{"formula": "Sn3SiGe4", "sg": "P3m1", "case": "-2.4% biaxial strain in the (11-20) plane", "xc": "GFN1-xTB (tight binding)", "volume [Å³ per atom]": 26}
{"formula": "TiV3O8", "sg": "P2/m, no. 10", "case": "-2.25% isotropic strain within the (001) plane", "xc": "PBEsol", "volume [Å³ per atom]": 10}
{"formula": "6H-silicon carbide", "sg": "P6_3mc, no. 186", "case": "+2.4% isotropic strain within the (11-20) plane", "xc": "PET-OMat-S (machine-learned potential)", "volume [Å³ per atom]": 11, "experimental value": "unstrained SiC (6-layer polytype, P63mc): volume 10.36 Å³/atom (diffraction)"}
{"formula": "Pt10In2CSe", "sg": "Pmmm, no. 47", "xc": "SevenNet-l3i5 (machine-learned potential)", "volume [Å³ per atom]": 16}
{"formula": "EuCu5In", "sg": "R-3m, no. 166", "xc": "PBE+U", "volume [Å³ per atom]": 17, "experimental value": "volume 16.35 Å³/atom (293 K, diffraction)"}
{"formula": "TaWCo4", "sg": "P-3m1, no. 164", "xc": "PBE", "volume [Å³ per atom]": 12}
{"formula": "fluorite HfH2", "sg": "Fm-3m", "xc": "PBE", "volume [Å³ per atom]": 9, "experimental value": "HfH2 (I4/mmm): volume 8.77 Å³/atom (diffraction)"}
{"formula": "In3GaAl2Sb6", "sg": "P-4m2, no. 115", "case": "+1% isotropic strain within the (001) plane", "xc": "PBEsol", "volume [Å³ per atom]": 32}
{"formula": "HfFeGe", "sg": "P-62m, no. 189", "xc": "PBEsol", "volume [Å³ per atom]": 15}
{"formula": "simple cubic antimony", "xc": "LDA", "volume [Å³ per atom]": 28, "experimental value": "volume 31.55 Å³/atom (diffraction)"}
{"formula": "K3As", "sg": "Fm-3m", "case": "+1% biaxial strain in the (110) plane", "xc": "LDA", "volume [Å³ per atom]": 30, "experimental value": "unstrained K3As (P63/mmc): volume 36.99 Å³/atom (diffraction)"}
{"formula": "CrMnSe2", "sg": "P-3m1, no. 164", "case": "pressurized to 5 GPa", "xc": "MACE-MPA-0 (machine-learned potential)", "remark": "not the ground state", "volume [Å³ per atom]": 18}